Simulation summary

formula & symmetry & case & experimental value & method & remark & result \\
\hline
(110) Pt3Ag7 surface & Pmm2 & film thickness 4.6 Å & - & PET-OMAD-S (machine-learned potential) & - & surface energy 1.18 J/m2 \\
(001) ordered Ta0.25Nb0.75O2 surface & Immm & film thickness 7.0 Å & - & hybrid DFT (HSE06) & doubtful: it includes the strain energy of another functional's geometry & surface energy 1.16 J/m2 \\
AgCu5Zn4 & P4/mmm & Li on the Ag site, 1/4 substitution & - & vdW-DF2 & - & density of states within about 0.4 eV of the Fermi level 0.291 states/eV per atom \\
PtS2 & Pbca & freestanding sheet, 1-layer-thick film & PtS2 (1T layered, P-3m1): band gap = 1.03 eV (few layers, film, 3.8 nm, 77 K, STS) & DFT-LDA & - & computed band gap 1.86 eV \\
(001) Ba5As2 surface & C2/c & film thickness 12.9 Å & - & DFT (PBEsol) & - & density of states within about 0.2 eV of the Fermi level 0.999 states/eV per atom \\
Hf3SnO8 & P2 & Ta on the Hf site (site 1 of 3), 1/6 substitution & - & hybrid DFT (HSE06) & - & computed widest gap near the Fermi level 4.479 eV; computed gap between filled and empty levels 0.000 eV \\
ordered Ta0.25Nb0.75Ru & I4/mmm & - & - & DFT (r2SCAN) & doubtful: the cell and its end members may not have kept one structure & energy of mixing from TaRu and NbRu in the P4/mmm structure 0.172 meV/atom \\
(110) YScAgCu surface & P4mm & film thickness 11.9 Å & - & DFT (r2SCAN) & - & mean distance to the nearest neighbour 2.787 Å; distance between the film's outermost nuclei 9.847 Å; shortest distance between two atoms 2.640 Å \\
Cs2AgBiI2Br4 & I4/mmm & - & - & DFT (PBEsol) & doubtful: the cell and its end members may not have kept one structure & energy of mixing from Cs2AgBiBr6 and Cs2AgBiI6 in the Fm-3m structure 6.457 meV/atom \\
TlCdInBr6 & P312 & (11-20) surface, 3.5 Å film & - & DFT (PBEsol) & - & ionization energy 6.95 eV \\
K2TaNbO6 & Cm & Hf on the Ta site, 1/4 substitution & undoped KTa0.5Nb0.5O3 (alloy): band gap = 3.6 eV & hybrid DFT (HSE06) & - & computed widest gap near the Fermi level 3.298 eV; computed gap between filled and empty levels 0.000 eV; largest spin moment on one atom 0.070 μB \\
NbSiSe & P4/nmm & neutral Nb vacancy, 48 atoms per supercell & - & HSEsol & - & density of states within about 0.4 eV of the Fermi level 0.285 states/eV per atom \\
(11-20) PtAuAg2 surface & R-3m & film thickness 7.0 Å & - & optB88-vdW & doubtful & density of states within about 0.2 eV of the Fermi level 0.368 states/eV per atom \\
(11-20) PdS surface & P63/mmc & film thickness 10.8 Å & - & DFT-LDA & - & density of states within about 0.2 eV of the Fermi level 0.509 states/eV per atom \\
Ca2Au3InAl4 & P-4m2 & neutral interstitial In, vs. pure elements, 30 atoms/cell & - & BEEF-vdW & doubtful: it includes the strain energy of another functional's geometry & formation energy 1.98 eV \\
ScPdNi4 & F-43m & neutral Pd-on-Ni antisite, 24-atom cell & - & DFT (PBEsol) & - & density of states within about 0.4 eV of the Fermi level 1.230 states/eV per atom \\
Pd7PtGe4Si4 & Fmm2 & middle pair & - & DFT (PBEsol) & - & density of states within about 0.4 eV of the Fermi level 0.263 states/eV per atom; interaction energy of the pair (negative for attraction) 0.009 eV \\
GaB4As5 & Imm2 & - & - & r2SCAN-L & doubtful: it includes the strain energy of another functional's geometry & formation energy -0.04 eV/atom \\
InGaAl2B2Sb6 & C2 & - & - & HISS & - & volume 25.6 Å³/atom \\
HfRhSn & P-62c & - & - & DFT (r2SCAN) & - & density of states within about 0.4 eV of the Fermi level 0.323 states/eV per atom \\
WMoS2Te2 & R3m & Bi on the Mo site, 1/4 substitution & - & DFT (PBEsol) & doubtful: the moment doesn't fit the electron count, so bands are partly filled on this k-mesh & net spin moment of the cell 0.545 μB; largest spin moment on one atom 0.088 μB \\
RhCoCuAl3 & C2 & Au on the Rh site, 1/4 substitution & - & DFT (r2SCAN) & - & lattice constant a 4.195 Å; lattice constant b 12.62 Å; lattice constant c 2.886 Å; mean distance from the doped site to its 14 nearest neighbours 2.764 Å; change in volume per atom 1.762 % \\
2H-BaNiO3 & - & Pd on the Ni site, 1/6 substitution & - & hybrid DFT (HSE06) & - & computed widest gap near the Fermi level 3.171 eV; computed gap between filled and empty levels 3.171 eV \\
PdSi3P2 & P1 & In on the Si site (site 6 of 6), 1/18 substitution & - & DFT (PBEsol) & - & substitution energy 1.14 eV \\